- ZrPtPb (F-43m), temperature: 300: Boltzmann equation in r2SCAN mean lattice thermal conductivity at 300 K by the Boltzmann equation in r2SCAN 10.84 W/(m K), lattice thermal conductivity in its worst direction at 300 K by the Boltzmann equation in r2SCAN 10.84 W/(m K), ratio of the best direction's lattice thermal conductivity to the worst's at 300 K by the Boltzmann equation in r2SCAN 1.00, mean width of the phonons, as a share of their frequency, at 300 K by the Boltzmann equation in r2SCAN 0.60 %, share of the lattice thermal conductivity that is tunnelling between modes at 300 K by the Boltzmann equation in r2SCAN 0.35 %
- S1 Se1 Zn2 (R3m), temperature: 300: Boltzmann equation in r2SCAN mean lattice thermal conductivity at 300 K by the Boltzmann equation in r2SCAN 17.17 W/(m K), lattice thermal conductivity in r2SCAN at 300 K in the worst direction 16.5 W/(m K), ratio of the best direction's lattice thermal conductivity to the worst's at 300 K by the Boltzmann equation in r2SCAN 1.06, mean width of the phonons, as a share of their frequency, at 300 K by the Boltzmann equation in r2SCAN 1.50 %, share of the lattice thermal conductivity that is tunnelling between modes at 300 K by the Boltzmann equation in r2SCAN 1.00 %
- Al1 As2 Br1 Rb2 Zn1 (I-4m2), temperature: 300: Boltzmann equation in r2SCAN mean lattice thermal conductivity at 300 K by the Boltzmann equation in r2SCAN 1.44 W/(m K), lattice thermal conductivity in its worst direction at 300 K by the Boltzmann equation in r2SCAN 0.54 W/(m K), ratio of the best direction's lattice thermal conductivity to the worst's at 300 K by the Boltzmann equation in r2SCAN 3.51, mean width of the phonons, as a share of their frequency, in r2SCAN at 300 K 2.6 %, share of the lattice thermal conductivity that is tunnelling between modes at 300 K by the Boltzmann equation in r2SCAN 8.54 %
- As1 La1 Ni1 O6 (P6_322), temperature: 300: Boltzmann equation in r2SCAN mean lattice thermal conductivity at 300 K by the Boltzmann equation in r2SCAN 14.25 W/(m K), lattice thermal conductivity in its worst direction at 300 K by the Boltzmann equation in r2SCAN 11.93 W/(m K), ratio of the best direction's lattice thermal conductivity to the worst's at 300 K by the Boltzmann equation in r2SCAN 1.29, mean width of the phonons, as a share of their frequency, at 300 K by the Boltzmann equation in r2SCAN 0.65 %, share of the lattice thermal conductivity that is tunnelling between modes at 300 K by the Boltzmann equation in r2SCAN 1.69 %
- Ga1 Se1 Si1 (R-3m), temperature: 300: Boltzmann equation in r2SCAN+rVV10 mean lattice thermal conductivity at 300 K by the Boltzmann equation in r2SCAN 24.47 W/(m K), lattice thermal conductivity in its worst direction at 300 K by the Boltzmann equation in r2SCAN 2.38 W/(m K), ratio of the lattice thermal conductivity in r2SCAN with dispersion forces at 300 K in the best direction to that in the worst 14.9, mean width of the phonons, as a share of their frequency, in r2SCAN with dispersion forces at 300 K 0.6 %, share of the lattice thermal conductivity that is tunnelling between modes at 300 K by the Boltzmann equation in r2SCAN 0.17 %
- Cd3Be11Te14 (P-4m2), temperature: 300: Boltzmann equation in r2SCAN+rVV10 mean lattice thermal conductivity at 300 K by the Boltzmann equation in r2SCAN 10.01 W/(m K), lattice thermal conductivity in r2SCAN with dispersion forces at 300 K in the worst direction 3.78 W/(m K), ratio of the lattice thermal conductivity in r2SCAN with dispersion forces at 300 K in the best direction to that in the worst 3.5, mean width of the phonons, as a share of their frequency, in r2SCAN with dispersion forces at 300 K 0.7 %, share of the lattice thermal conductivity that is tunnelling between modes at 300 K by the Boltzmann equation in r2SCAN 1.83 %
- Ag1 Na1 O8 Sc2 Zn4 (R-3m), temperature: 300: Boltzmann equation in r2SCAN mean lattice thermal conductivity at 300 K by the Boltzmann equation in r2SCAN 12.90 W/(m K), lattice thermal conductivity in r2SCAN at 300 K in the worst direction 5.42 W/(m K), ratio of the lattice thermal conductivity in r2SCAN at 300 K in the best direction to that in the worst 3.1, mean width of the phonons, as a share of their frequency, in r2SCAN at 300 K 1.8 %, share of the lattice thermal conductivity that is tunnelling between modes at 300 K by the Boltzmann equation in r2SCAN 2.32 %
- θ-Al2O3 (C2/m), temperature: 300: Boltzmann equation in r2SCAN mean lattice thermal conductivity at 300 K by the Boltzmann equation in r2SCAN 37.88 W/(m K), lattice thermal conductivity in its worst direction at 300 K by the Boltzmann equation in r2SCAN 28.17 W/(m K), ratio of the best direction's lattice thermal conductivity to the worst's at 300 K by the Boltzmann equation in r2SCAN 1.76, mean width of the phonons, as a share of their frequency, at 300 K by the Boltzmann equation in r2SCAN 0.71 %, share of the lattice thermal conductivity that is tunnelling between modes at 300 K by the Boltzmann equation in r2SCAN 1.17 %; vs measured: Al2O3 (phase not stated): thermal conductivity = 36 W/(m K) (alumina)
- LiAgGa2Te4 (I-42m), temperature: 300: Boltzmann equation in r2SCAN+rVV10 mean lattice thermal conductivity at 300 K by the Boltzmann equation in r2SCAN 2.80 W/(m K), lattice thermal conductivity in its worst direction at 300 K by the Boltzmann equation in r2SCAN 1.70 W/(m K), ratio of the best direction's lattice thermal conductivity to the worst's at 300 K by the Boltzmann equation in r2SCAN 1.96, mean width of the phonons, as a share of their frequency, at 300 K by the Boltzmann equation in r2SCAN 2.07 %, share of the lattice thermal conductivity that is tunnelling between modes at 300 K by the Boltzmann equation in r2SCAN 2.73 %
- VW6O12 (R3), temperature: 300, grain: 50: Boltzmann equation in r2SCAN (remark: without scattering by spins) mean lattice thermal conductivity at 300 K by the Boltzmann equation in r2SCAN 14.19 W/(m K), lattice thermal conductivity in its worst direction at 300 K by the Boltzmann equation in r2SCAN 11.13 W/(m K), ratio of the best direction's lattice thermal conductivity to the worst's at 300 K by the Boltzmann equation in r2SCAN 1.82, mean lattice thermal conductivity in grains of 50 nm at 300 K by the Boltzmann equation in r2SCAN 3.59 W/(m K)
- Al1 Li1 O2 (P-4m2), temperature: 300, grain: 20: Boltzmann equation in r2SCAN mean lattice thermal conductivity at 300 K by the Boltzmann equation in r2SCAN 81.05 W/(m K), lattice thermal conductivity in its worst direction at 300 K by the Boltzmann equation in r2SCAN 31.36 W/(m K), ratio of the best direction's lattice thermal conductivity to the worst's at 300 K by the Boltzmann equation in r2SCAN 3.38, mean width of the phonons, as a share of their frequency, at 300 K by the Boltzmann equation in r2SCAN 0.44 %, share of the lattice thermal conductivity that is tunnelling between modes at 300 K by the Boltzmann equation in r2SCAN 0.21 %, mean lattice thermal conductivity in r2SCAN at 300 K in grains of 20 nm 23.7 W/(m K); vs measured: Al1 Li1 O2 (P41212): thermal conductivity = 13.5 W/(m K) (300 K, experimental value quoted from Ortiz et al.)
- chernovite (YAsO4), temperature: 300: Boltzmann equation in r2SCAN mean lattice thermal conductivity at 300 K by the Boltzmann equation in r2SCAN 13.44 W/(m K), lattice thermal conductivity in its worst direction at 300 K by the Boltzmann equation in r2SCAN 11.14 W/(m K), ratio of the best direction's lattice thermal conductivity to the worst's at 300 K by the Boltzmann equation in r2SCAN 1.62, mean width of the phonons, as a share of their frequency, at 300 K by the Boltzmann equation in r2SCAN 1.20 %, share of the lattice thermal conductivity that is tunnelling between modes at 300 K by the Boltzmann equation in r2SCAN 3.00 %
- Ag1 Ga1 Te2 (I-42d), temperature: 300: Boltzmann equation in r2SCAN+rVV10 mean lattice thermal conductivity at 300 K by the Boltzmann equation in r2SCAN 1.54 W/(m K), lattice thermal conductivity in its worst direction at 300 K by the Boltzmann equation in r2SCAN 1.51 W/(m K), ratio of the best direction's lattice thermal conductivity to the worst's at 300 K by the Boltzmann equation in r2SCAN 1.03, mean width of the phonons, as a share of their frequency, at 300 K by the Boltzmann equation in r2SCAN 3.32 %, share of the lattice thermal conductivity that is tunnelling between modes at 300 K by the Boltzmann equation in r2SCAN 5.86 %; vs measured: thermal conductivity = 1 W/(m K) (chalcopyrite, 300 K)
- B4 O12 Si3 (I-43d), temperature: 300: Boltzmann equation in r2SCAN mean lattice thermal conductivity at 300 K by the Boltzmann equation in r2SCAN 1.21 W/(m K), lattice thermal conductivity in r2SCAN at 300 K in the worst direction 1.20 W/(m K), ratio of the best direction's lattice thermal conductivity to the worst's at 300 K by the Boltzmann equation in r2SCAN 1.00, mean width of the phonons, as a share of their frequency, at 300 K by the Boltzmann equation in r2SCAN 6.10 %, share of the lattice thermal conductivity that is tunnelling between modes at 300 K by the Boltzmann equation in r2SCAN 49.90 %
- La1 O6 Sb1 Si1 (P6_322), temperature: 300: Boltzmann equation in r2SCAN mean lattice thermal conductivity at 300 K by the Boltzmann equation in r2SCAN 11.10 W/(m K), lattice thermal conductivity in its worst direction at 300 K by the Boltzmann equation in r2SCAN 10.28 W/(m K), ratio of the best direction's lattice thermal conductivity to the worst's at 300 K by the Boltzmann equation in r2SCAN 1.12, mean width of the phonons, as a share of their frequency, at 300 K by the Boltzmann equation in r2SCAN 0.93 %, share of the lattice thermal conductivity that is tunnelling between modes at 300 K by the Boltzmann equation in r2SCAN 2.19 %
- Be1 C1 F1 Sc1 (R-3m), temperature: 300: Boltzmann equation in r2SCAN+rVV10 mean lattice thermal conductivity at 300 K by the Boltzmann equation in r2SCAN 19.13 W/(m K), lattice thermal conductivity in r2SCAN with dispersion forces at 300 K in the worst direction 4.15 W/(m K), ratio of the best direction's lattice thermal conductivity to the worst's at 300 K by the Boltzmann equation in r2SCAN 6.42, mean width of the phonons, as a share of their frequency, in r2SCAN with dispersion forces at 300 K 1.0 %, share of the lattice thermal conductivity that is tunnelling between modes at 300 K by the Boltzmann equation in r2SCAN 1.07 %
- Be2 Mg1 S3 (Imm2), temperature: 300, grain: 20: Boltzmann equation in r2SCAN mean lattice thermal conductivity at 300 K by the Boltzmann equation in r2SCAN 32.21 W/(m K), lattice thermal conductivity in its worst direction at 300 K by the Boltzmann equation in r2SCAN 27.09 W/(m K), ratio of the best direction's lattice thermal conductivity to the worst's at 300 K by the Boltzmann equation in r2SCAN 1.47, mean width of the phonons, as a share of their frequency, at 300 K by the Boltzmann equation in r2SCAN 0.60 %, share of the lattice thermal conductivity that is tunnelling between modes at 300 K by the Boltzmann equation in r2SCAN 0.56 %, mean lattice thermal conductivity in r2SCAN at 300 K in grains of 20 nm 8.1 W/(m K)
- alpha-Rh2O3, temperature: 300, grain: 20: Boltzmann equation in r2SCAN mean lattice thermal conductivity at 300 K by the Boltzmann equation in r2SCAN 66.14 W/(m K), lattice thermal conductivity in its worst direction at 300 K by the Boltzmann equation in r2SCAN 65.63 W/(m K), ratio of the best direction's lattice thermal conductivity to the worst's at 300 K by the Boltzmann equation in r2SCAN 1.02, mean width of the phonons, as a share of their frequency, at 300 K by the Boltzmann equation in r2SCAN 0.40 %, share of the lattice thermal conductivity that is tunnelling between modes at 300 K by the Boltzmann equation in r2SCAN 0.27 %, mean lattice thermal conductivity in r2SCAN at 300 K in grains of 20 nm 10.9 W/(m K)
- Ga2 Ge1 Mg1 N4 (Pmn2_1), temperature: 300: Boltzmann equation in r2SCAN+rVV10 mean lattice thermal conductivity at 300 K by the Boltzmann equation in r2SCAN 94.45 W/(m K), lattice thermal conductivity in r2SCAN with dispersion forces at 300 K in the worst direction 91 W/(m K), ratio of the best direction's lattice thermal conductivity to the worst's at 300 K by the Boltzmann equation in r2SCAN 1.08, mean width of the phonons, as a share of their frequency, at 300 K by the Boltzmann equation in r2SCAN 0.42 %, share of the lattice thermal conductivity that is tunnelling between modes at 300 K by the Boltzmann equation in r2SCAN 0.18 %
- In2 Si1 Te1 (I-42d), temperature: 300: Boltzmann equation in r2SCAN mean lattice thermal conductivity at 300 K by the Boltzmann equation in r2SCAN 6.28 W/(m K), lattice thermal conductivity in its worst direction at 300 K by the Boltzmann equation in r2SCAN 5.64 W/(m K), ratio of the best direction's lattice thermal conductivity to the worst's at 300 K by the Boltzmann equation in r2SCAN 1.17, mean width of the phonons, as a share of their frequency, at 300 K by the Boltzmann equation in r2SCAN 0.70 %, share of the lattice thermal conductivity that is tunnelling between modes at 300 K by the Boltzmann equation in r2SCAN 1.00 %
- calcite-type GaBO3, temperature: 300: Boltzmann equation in r2SCAN mean lattice thermal conductivity at 300 K by the Boltzmann equation in r2SCAN 17.12 W/(m K), lattice thermal conductivity in r2SCAN at 300 K in the worst direction 16.9 W/(m K), ratio of the best direction's lattice thermal conductivity to the worst's at 300 K by the Boltzmann equation in r2SCAN 1.03, mean width of the phonons, as a share of their frequency, at 300 K by the Boltzmann equation in r2SCAN 1.09 %, share of the lattice thermal conductivity that is tunnelling between modes at 300 K by the Boltzmann equation in r2SCAN 2.10 %
- Ca1 Se2 Tl2 (R-3m), temperature: 300: Boltzmann equation in r2SCAN+rVV10 mean lattice thermal conductivity at 300 K by the Boltzmann equation in r2SCAN 1.17 W/(m K), lattice thermal conductivity in its worst direction at 300 K by the Boltzmann equation in r2SCAN 0.94 W/(m K), ratio of the best direction's lattice thermal conductivity to the worst's at 300 K by the Boltzmann equation in r2SCAN 1.37, mean width of the phonons, as a share of their frequency, at 300 K by the Boltzmann equation in r2SCAN 4.15 %, share of the lattice thermal conductivity that is tunnelling between modes at 300 K by the Boltzmann equation in r2SCAN 10.34 %
- CsZnGaTe3 (C2/c), temperature: 300: Boltzmann equation in r2SCAN mean lattice thermal conductivity at 300 K by the Boltzmann equation in r2SCAN 0.58 W/(m K), lattice thermal conductivity in its worst direction at 300 K by the Boltzmann equation in r2SCAN 0.25 W/(m K), ratio of the best direction's lattice thermal conductivity to the worst's at 300 K by the Boltzmann equation in r2SCAN 2.99, mean width of the phonons, as a share of their frequency, in r2SCAN at 300 K 2.9 %, share of the lattice thermal conductivity that is tunnelling between modes in r2SCAN at 300 K 26 %
- Al3 Ga1 O6 (R3), temperature: 300, grain: 20: Boltzmann equation in r2SCAN mean lattice thermal conductivity at 300 K by the Boltzmann equation in r2SCAN 18.61 W/(m K), lattice thermal conductivity in its worst direction at 300 K by the Boltzmann equation in r2SCAN 18.12 W/(m K), ratio of the best direction's lattice thermal conductivity to the worst's at 300 K by the Boltzmann equation in r2SCAN 1.08, mean width of the phonons, as a share of their frequency, at 300 K by the Boltzmann equation in r2SCAN 1.01 %, share of the lattice thermal conductivity that is tunnelling between modes at 300 K by the Boltzmann equation in r2SCAN 2.41 %, mean lattice thermal conductivity in r2SCAN at 300 K in grains of 20 nm 5.9 W/(m K)
- Ba4 K2 O24 Sb2 Sn7 (P-1), temperature: 300: Boltzmann equation in r2SCAN mean lattice thermal conductivity at 300 K by the Boltzmann equation in r2SCAN 3.52 W/(m K), lattice thermal conductivity in r2SCAN at 300 K in the worst direction 1.79 W/(m K), ratio of the lattice thermal conductivity in r2SCAN at 300 K in the best direction to that in the worst 2.9, mean width of the phonons, as a share of their frequency, in r2SCAN at 300 K 1.9 %, share of the lattice thermal conductivity that is tunnelling between modes at 300 K by the Boltzmann equation in r2SCAN 9.20 %
- Ga1 Ge4 In1 Na2 (Cc), temperature: 300: Boltzmann equation in r2SCAN mean lattice thermal conductivity at 300 K by the Boltzmann equation in r2SCAN 1.38 W/(m K), lattice thermal conductivity in its worst direction at 300 K by the Boltzmann equation in r2SCAN 1.28 W/(m K), ratio of the best direction's lattice thermal conductivity to the worst's at 300 K by the Boltzmann equation in r2SCAN 1.21, mean width of the phonons, as a share of their frequency, at 300 K by the Boltzmann equation in r2SCAN 3.48 %, share of the lattice thermal conductivity that is tunnelling between modes at 300 K by the Boltzmann equation in r2SCAN 16.04 %
- Al1 B1 N2 (P-4m2), temperature: 300, grain: 20: Boltzmann equation in r2SCAN mean lattice thermal conductivity at 300 K by the Boltzmann equation in r2SCAN 92.61 W/(m K), lattice thermal conductivity in its worst direction at 300 K by the Boltzmann equation in r2SCAN 76.68 W/(m K), ratio of the best direction's lattice thermal conductivity to the worst's at 300 K by the Boltzmann equation in r2SCAN 1.31, mean width of the phonons, as a share of their frequency, at 300 K by the Boltzmann equation in r2SCAN 0.54 %, share of the lattice thermal conductivity that is tunnelling between modes at 300 K by the Boltzmann equation in r2SCAN 0.15 %, mean lattice thermal conductivity in r2SCAN at 300 K in grains of 20 nm 23.6 W/(m K)
- Cu6HfTaTe7I (R3m), temperature: 300: Boltzmann equation in r2SCAN mean lattice thermal conductivity at 300 K by the Boltzmann equation in r2SCAN 0.75 W/(m K), lattice thermal conductivity in its worst direction at 300 K by the Boltzmann equation in r2SCAN 0.64 W/(m K), ratio of the best direction's lattice thermal conductivity to the worst's at 300 K by the Boltzmann equation in r2SCAN 1.53, mean width of the phonons, as a share of their frequency, at 300 K by the Boltzmann equation in r2SCAN 5.99 %, share of the lattice thermal conductivity that is tunnelling between modes at 300 K by the Boltzmann equation in r2SCAN 13.22 %
- Ga1 N3 Ra3 (Pnma), temperature: 300: Boltzmann equation in r2SCAN mean lattice thermal conductivity at 300 K by the Boltzmann equation in r2SCAN 0.86 W/(m K), lattice thermal conductivity in its worst direction at 300 K by the Boltzmann equation in r2SCAN 0.59 W/(m K), ratio of the best direction's lattice thermal conductivity to the worst's at 300 K by the Boltzmann equation in r2SCAN 1.98, mean width of the phonons, as a share of their frequency, at 300 K by the Boltzmann equation in r2SCAN 6.06 %, share of the lattice thermal conductivity that is tunnelling between modes at 300 K by the Boltzmann equation in r2SCAN 27.86 %
- Sb3 Sc1 Te6 (C2/m), temperature: 300: Boltzmann equation in r2SCAN+rVV10 (remark: relaxed again to a volume 8% larger than its try's) mean lattice thermal conductivity at 300 K by the Boltzmann equation in r2SCAN 1.34 W/(m K), lattice thermal conductivity in r2SCAN with dispersion forces at 300 K in the worst direction 0.60 W/(m K), ratio of the best direction's lattice thermal conductivity to the worst's at 300 K by the Boltzmann equation in r2SCAN 2.96, mean width of the phonons, as a share of their frequency, in r2SCAN with dispersion forces at 300 K 2.3 %, share of the lattice thermal conductivity that is tunnelling between modes at 300 K by the Boltzmann equation in r2SCAN 11.14 %
- Be1 Cs4 Sn2 Te8 Zn1 (Cc), temperature: 300: Boltzmann equation in r2SCAN mean lattice thermal conductivity at 300 K by the Boltzmann equation in r2SCAN 0.25 W/(m K), lattice thermal conductivity in its worst direction at 300 K by the Boltzmann equation in r2SCAN 0.17 W/(m K), ratio of the best direction's lattice thermal conductivity to the worst's at 300 K by the Boltzmann equation in r2SCAN 1.77, mean width of the phonons, as a share of their frequency, at 300 K by the Boltzmann equation in r2SCAN 5.82 %, share of the lattice thermal conductivity that is tunnelling between modes at 300 K by the Boltzmann equation in r2SCAN 42.62 %
- La3Cu3Bi4 (I-43d), temperature: 300: Boltzmann equation in r2SCAN mean lattice thermal conductivity at 300 K by the Boltzmann equation in r2SCAN 2.19 W/(m K), lattice thermal conductivity in its worst direction at 300 K by the Boltzmann equation in r2SCAN 2.19 W/(m K), ratio of the best direction's lattice thermal conductivity to the worst's at 300 K by the Boltzmann equation in r2SCAN 1.00, mean width of the phonons, as a share of their frequency, at 300 K by the Boltzmann equation in r2SCAN 1.10 %, share of the lattice thermal conductivity that is tunnelling between modes at 300 K by the Boltzmann equation in r2SCAN 10.07 %